DFT results

compound	symmetry	case	expt.	theory	volume per atom [Å3/atom]
orthorhombic silicon diselenide (SiSe₂)	C222₁	-	SiSe2 (Ibam): volume 28.25 Å³/atom (diffraction)	PBEsol	27.9
IrSn2	Fm-3m	+0.8% biaxial strain in the (001) plane	unstrained IrSn2 (Fm-3m): volume 21.22 Å³/atom (diffraction)	BLYP	24.0
Sn2S3	R-3	-	Sn2S3 (Pnma): volume 23.28 Å³/atom (diffraction)	rev-vdW-DF2	25.0
cubic MoWNbTa	F-43m	under uniaxial strain of +2.25% in the [001] direction	-	LDA	16.2